formula; symmetry; case; method; remark; result
Ni20Ga3B6; Fm-3m; -; DFT-r2SCAN; -; E_form -0.32 eV per atom
monoclinic RhAl₃O₆; Pc; -; DFT-r2SCAN; -; average volume per atom 9.1 Å^3/atom
scheelite-type VLuO₄; I4₁/a; point defect Vac_O×, O-rich; DFT-r2SCAN; -; formation energy E_f 4.75 eV
CuHgBeGaTe4; I-4; -; r2SCAN+rVV10; -; incompressibility 54 GPa
orthorhombic BiMg₂O₆P(130) slab; Cmcm; -; r2SCAN+rVV10; about 0.5 eV more on a face of like energy; "semi-local DFT electron affinity (EA) 2.52 eV; ionization potential (semilocal DFT) 6.80 eV"
monoclinic TaS₂I₂; C2/m; -; DFT-HSE06; -; calculated energy band gap 2.31 eV
YCuO3; Pnma; -; r2SCAN+U; -; "shear modulus G 67 GPa; Young modulus 174 GPa"
tetragonal TlAu₆Pd; I4/mmm; -; DFT-r2SCAN; -; "D_calc 17.25 g/cm3; atomisation energy per atom 3.37 eV per atom; N(E_F) 0.282 per eV per atom"
monoclinic BC₃₅N₂; Cm; -; r2SCAN+rVV10; -; "exfoliation energy 42.9 meV Å⁻²; E_exf (no vdW term) 26.6 meV Å⁻²"
orthorhombic AuPdZr; Pnma; -; DFT-r2SCAN; -; "shear modulus G 62 GPa; Young modulus 164 GPa"
cubic Bi₅La₃O₁₂(100) slab; I-43m; -; DFT-r2SCAN; -; IP 4.64 eV
hP16-WB₃; P6₃/mmc; -; DFT-r2SCAN; -; "D_calc 9.81 g/cm3; energy above the convex hull of competing phases 11 meV per atom; atomisation energy per atom 6.94 eV per atom; N(E_F) 0.06 per eV per atom"
BeIr2O4; Pnma; (011) surface; DFT-r2SCAN; may be polar; surface formation energy 2.02 J/m²
AuSbTeO6; C2; -; DFT-r2SCAN; -; total magnetic moment per atom 0.00 μB per atom
rhombohedral Ac₂YCsSb₂Te₂; R-3m; -; r2SCAN+rVV10; -; "D_calc 6.20 g/cm3; energy above the convex hull of competing phases 30 meV per atom; atomisation energy per atom 4.51 eV per atom"
P2O3; P21; -; DFT-r2SCAN; -; r2SCAN electronic dielectric constant 3.90
tetragonal AlGa₂BaLiN₄; I4/m; -; an estimate of Ce³⁺'s light (PBEsol ΔSCF and a learned potential's force constants); -; "estimated Ce³⁺ Stokes shift 0.13 eV; estimated FWHM of each of the two Ce³⁺ emission bands at 300 K 150 meV"
monoclinic Ti₁₅PbRb₁₆O₄₀; Cm; -; r2SCAN+U; -; "D_calc 4.00 g/cm3; energy above the convex hull of competing phases 13 meV per atom"
orthorhombic Au₅Os₄Re₅Hf₁₂(100) slab; Cmmm; -; DFT-r2SCAN; -; surface formation energy 1.48 J/m²
monoclinic Sn₂NaK₃O₆; C2/m; -; DFT-r2SCAN; -; E_form -1.84 eV per atom
hexagonal MoW₃Ta₃LaSe₁₄; P-6; -; r2SCAN+rVV10; -; average volume per atom 23.4 Å^3/atom
monoclinic Hf₈O₁₅F₂; C2/c; -; DFT-r2SCAN; -; "particle elongation (Gibbs–Wulff construction) 1.08; ECS flatness 1.69; Wulff area fraction of the main facet family 42 %; average surface energy γ_avg of the Wulff particle 1.08 J/m²; formation energy of a 5 nm nanoparticle -3.681 eV per atom; sphericity (Wulff construction) 0.85"
monoclinic Sc₃Gd₂Rb₅O₁₀; C2/m; -; r2SCAN+rVV10; -; average volume per atom 15.6 Å^3/atom
monoclinic ZrSc₄N₄(31-2) slab; C2/m; -; DFT-r2SCAN; -; work function Φ 2.48 eV
monoclinic SrMnP₂O₈; C2/m; -; r2SCAN+U; -; E_form -2.62 eV per atom
tetragonal Hf₂Fe₂Ca₃SiO₁₂; I4₁/acd; -; r2SCAN+U; -; incompressibility 131 GPa
monoclinic Ir₅FeTh₂Sr₂; C2/m; -; DFT-r2SCAN; -; E_form -0.54 eV per atom
tetragonal Zr₂GaSbTe₂(001) slab; P-4m2; -; DFT-r2SCAN; -; surface formation energy 0.24 J/m²
tetragonal Ru₄WSc₂Lu(312) slab; I4/mmm; -; DFT-r2SCAN; -; surface formation energy 2.33 J/m²
hexagonal HoHI₂; P6₃/mmc; -; DFT-HSE06; 4f levels left out; calculated energy band gap 3.65 eV
orthorhombic PbAg₂P₂; Cmcm; -; DFT-r2SCAN; -; average volume per atom 21.7 Å^3/atom
corundum-type Ta₂Mg₄O₉; -; -; G₀W₀@r2SCAN; -; calculated E_g^QP (G₀W₀) 6.96 eV